DFT results

At the anisotropic Eliashberg theory in r2SCAN level, hexagonal BaCu (P6_3/mmc, hexagonal) shows a r2SCAN superconducting critical temperature from the anisotropic Eliashberg equations of 0.0 K.
At the anisotropic Eliashberg theory in r2SCAN level, Hf4TiC5 (I4/m) shows a r2SCAN superconducting critical temperature from the anisotropic Eliashberg equations of 0.0 K.
At the anisotropic Eliashberg theory in r2SCAN level, hexagonal BaErCd4 (P6/mmm, hexagonal) shows a r2SCAN superconducting critical temperature from the anisotropic Eliashberg equations of 1.0 K.
According to anisotropic Eliashberg theory in r2SCAN, orthorhombic CaY2Pd3Al3 (Amm2, orthorhombic) has a r2SCAN superconducting critical temperature from the anisotropic Eliashberg equations of 0.7 K.
According to anisotropic Eliashberg theory in r2SCAN, rhombohedral Sr4CaAl9 (R-3m, rhombohedral) has a r2SCAN superconducting critical temperature from the anisotropic Eliashberg equations of 0.2 K.
According to anisotropic Eliashberg theory in r2SCAN, hexagonal ordered Sr0.5Ca0.5Cd2 (P6/mmm, hexagonal) has a r2SCAN superconducting critical temperature from the anisotropic Eliashberg equations of 0.4 K.
According to anisotropic Eliashberg theory in r2SCAN, orthorhombic ZrNbB3 (Cmcm, orthorhombic) has a r2SCAN superconducting critical temperature from the anisotropic Eliashberg equations of 0.0 K.
At the anisotropic Eliashberg theory in r2SCAN level, orthorhombic Hf4ZnN2 (Cmcm, orthorhombic) shows a r2SCAN superconducting critical temperature from the anisotropic Eliashberg equations of 0.0 K.
According to anisotropic Eliashberg theory in r2SCAN, B1 ScS has a r2SCAN superconducting critical temperature from the anisotropic Eliashberg equations of 9.2 K. When it is measured, the superconducting temperature is 4.8 K (by specific heat, on a polycrystal).
According to anisotropic Eliashberg theory in r2SCAN, rhombohedral ZrTaC2 (R-3m, rhombohedral) has a r2SCAN superconducting critical temperature from the anisotropic Eliashberg equations of 4.4 K.
According to anisotropic Eliashberg theory in r2SCAN, orthorhombic Zr4BN2 (Cmcm, orthorhombic) has a r2SCAN superconducting critical temperature from the anisotropic Eliashberg equations of 0.2 K.
At the anisotropic Eliashberg theory in r2SCAN level, ThNbC2 (Pnma) shows a r2SCAN superconducting critical temperature from the anisotropic Eliashberg equations of 1.0 K.